InTe (space group #160) by PBE+D3(BJ) → cell volume per atom 35.2 Å³ per atom [experimental value: InTe (Fm-3m): volume = 29.22 Å³/atom (diffraction)]
ordered Zn0.5Hg0.5Se0.5Te0.5 (space group #160), (10-10)-plane biaxial strain: -1.5% by PET-MAD-S 1.6 (machine-learned potential) → E(ε) − E(0) 3.102 meV/atom, mean in-plane normal stress in the tension-positive convention -1.139 GPa
ordered Sn0.5Ge0.5O2 (space group #31) by PET-OMat-S (machine-learned potential) → cell volume per atom 11.2 Å³ per atom
ordered Mg0.25Cd0.25Zn0.5O (space group #38), (001)-plane biaxial strain: -1.2% by DFT-PBE → unit cell dimension a 3.314 Å, b 7.898 Å, unit cell dimension c 8.467 Å, ρ 4.967 g/cm³, average nearest-neighbor distance 2.006 Å, d_min(O–first shell) 1.982 Å